Calculated properties

DFT-r2SCAN gives WPO<sub>5</sub> [P4/nmm] an E<sub>f</sub> of -2.27 eV per atom.
SevenNet-l3i5 (machine-learned potential) predicts that AlIn<sub>3</sub>O<sub>6</sub> [R3] has an E<sub>f</sub> of -1.88 eV per atom.
MACE-MPA-0 (machine-learned potential) gives Ti<sub>3</sub>CN<sub>2</sub> [P2<sub>1</sub>/m] an E<sub>f</sub> of -1.51 eV per atom.
PET-OMat-S (machine-learned potential) gives a 2D sheet of PtPBr [P3m1] (1 layer) (remark: doubtful: it includes the strain energy of another functional's geometry) an E<sub>f</sub> of -0.31 eV per atom.
optB88-vdW gives GeSb<sub>2</sub>Se<sub>4</sub> [R3m] (remark: doubtful: it includes the strain energy of another functional's geometry) an E<sub>f</sub> of -0.25 eV per atom.
DFT (LDA) gives Cu2Sb-type AlMnGe [P4/nmm] (remark: doubtful: it includes the strain energy of another functional's geometry) an E<sub>f</sub> of -0.19 eV per atom.
DFT-PBE predicts that MoCrB4 [R-3m] has an E<sub>f</sub> of -0.42 eV per atom.
SevenNet-l3i5 (machine-learned potential) gives rutile SnO<sub>2</sub> [P4<sub>2</sub>/mnm] an E<sub>f</sub> of -1.64 eV per atom. When SnO2 (P42/mnm) is measured, the formation enthalpy is -581 kJ/mol (cassiterite, 298 K).
PBE+D4 gives cubic InP [F-43m] (remark: doubtful: it includes the strain energy of another functional's geometry) an E<sub>f</sub> of -0.23 eV per atom. Experimentally, it has a formation enthalpy of -75 kJ/mol (298 K, thermochemical tables).
DFT-PBEsol gives MgCaLi<sub>4</sub>Si<sub>2</sub> [R3m] an E<sub>f</sub> of -0.24 eV per atom.
DFT-r2SCAN predicts that Cd<sub>5</sub>Zn<sub>3</sub>S<sub>4</sub>Se<sub>2</sub>Te<sub>2</sub> [Cm] has an E<sub>f</sub> of -0.72 eV per atom.
PET-OMAD-S+D3(BJ) (machine-learned potential) predicts that orthorhombic SiS<sub>2</sub> [Ibam] has an E<sub>f</sub> of -0.76 eV per atom. In experiments on SiS2 (Ibam), the formation enthalpy is -250 kJ/mol (298 K, thermochemical tables).